Task: estimate the DFT (r2SCAN) result for monoclinic Ca₅MnP₄(010) (Cm) (film thickness 8.1 Å) (remark: not the ground state).
Answer: average nearest-neighbor distance 2.638 angstrom, geometric slab thickness excluding atomic radii 6.410 angstrom and min. internuclear distance 2.295 angstrom

Q: What does hybrid DFT (HSE06) give for the point defect As_Si in reidite (ZrSiO₄) (1/4 substitution)?
A: The computed maximum bandgap in the neighbourhood of the Fermi energy is 2.595 eV, the computed energy of the lowest unoccupied state relative to the highest occupied state is 1.714 eV, the M_tot per cell is 1 μB and the largest on-site spin moment is 0.190 μB.
When undoped ZrSiO4 (I41/amd) is measured, the band gap is 7.1 eV (estimate from synchrotron-excited luminescence spectra).

Q: What does DFT (r2SCAN) give for hexagonal Mo₄InGeC₂ (P-6m2)?
A: The a-axis lattice constant is 3.135 angstrom and the cell parameter along the c axis is 13.12 angstrom.

Task: estimate the DFT (r2SCAN) result for the (100) surface of YScTe (P4/nmm) (8.4 Å film).
Answer: average nearest-neighbor distance 3.073 angstrom, geometric slab thickness excluding atomic radii 6.653 angstrom and min. internuclear distance 3.050 angstrom

Q: What does hybrid DFT (HSE06) give for boron replacing copper in Cu₂SrO₂ (I4₁/amd) (doped with 25% boron) (remark: doubtful: the cell's symmetry or starting geometry may have kept it from a lower structure)?
A: The computed maximum bandgap in the neighbourhood of the Fermi energy is 0.384 eV and the computed energy of the lowest unoccupied state relative to the highest occupied state is 0.384 eV.
As measured, Cu2SrO2 (I41/amd) has a band gap of 3.2 eV (p-type).

Task: estimate the DFT (PBEsol) result for the point defect Y_Mg⁰ (site 1 of 3) in tetragonal CaMg₅Y₄ (P4/mmm) (periodic cell with 40 atoms).
Answer: near-Fermi-level density of states (DOS, window half-width ≈ 0.4 eV) 1.081 states/eV per atom

Q: What does MS0 give for Bi substituting for Sb in HgSbP (P3m1) (1 in 9)?
A: The near-Fermi-level density of states (DOS, window half-width ≈ 0.4 eV) is 0.301 states/eV per atom.

Q: What does hybrid DFT (HSE06) give for the (110) surface of Ti3NSe (Cmcm) (6.1 Å film) (remark: doubtful: it includes the strain energy of another functional's geometry)?
A: The surface energy σ is 1.63 J m-2.